Calculated properties

1. Sn2TiSe3Te3 (#8): rev-vdW-DF2 volume 28.2 Å3/atom
2. ordered W0.5Mo0.5S2 (#187), P-6m2 configuration, 0% heteroatomic pairs: DSH calculated band gap 1.58 eV [measured: W0.5Mo0.5S2 (alloy, P63/mmc): band gap 1.4 eV (photoluminescence at ambient conditions)]
3. In2AlBSb4 (Amm2): PET-MAD-S 1.6 (machine-learned potential) elastic Debye temperature θD 240.5 K
4. MoIrSi (#189): WC density of states N(E) averaged over approximately EF ± 0.2 eV 0.900 states/eV per atom